DFT results

When CdS (P63mc) is measured, the electron affinity is 4.8 eV (single crystal, photoemission). r²SCAN gives the (10-10) surface of wurtzite CdS (space group P63mc) (14.5 Å film) an electron affinity (EA) of 4.5 eV.
PBE gives the InBP2 (11-20) surface (space group R3m) (5.5 Å film) a mean nearest-neighbour distance of 2.087 Å, a distance between the top and bottom atomic planes of the slab of 4.372 Å and a shortest interatomic distance of 1.912 Å.
HSE06@PBE gives a (001) film of KI (about 11 Å thick, with Na for the outermost K) an E_vac − E_VBM of 6.8 eV.
PBEsol predicts that B6P4SbAs (space group C222) (remark: doubtful) has an εs of 10.
PBE predicts that SnSi3C4 (space group P3m1) has a mean atomic volume of 12 Å3/atom.
In the lab, PbTe (Fm-3m) shows an electron affinity of 4.6 eV. PBEsol predicts that the B1 lead monotelluride (110) surface (9.1 Å film) has an electron affinity (EA) of 3.9 eV.
r²SCAN predicts that a V_Ga[0] center in GaAlP2 (space group R3m) (28-atom cell, from the pure elements) (remark: doubtful: it includes the strain energy of another functional's geometry) has a defect formation energy of 4.9 eV.
PBE gives MnFe2Co2 (space group C2/m) a formation energy from the elements of 0.0 eV per atom.
PBE+D3(BJ) predicts that a 2D form of HfSn3S4Se4 (space group Pm) (1 layer) (remark: doubtful) has an E_vac − E_VBM of 6.0 eV.
PBEsol gives the CoFe (100) surface (space group Cmmm) (5.6 Å film) an E_vac − EF of 4.2 eV.
revPBE gives the (001) surface of CoPtGeSi (space group P21) (16.5 Å film) an E_vac − EF of 4.9 eV.
PBE gives the Si5C (11-20) surface (space group P3m1) (3.6 Å film) an E_vac − E_VBM of 5.0 eV.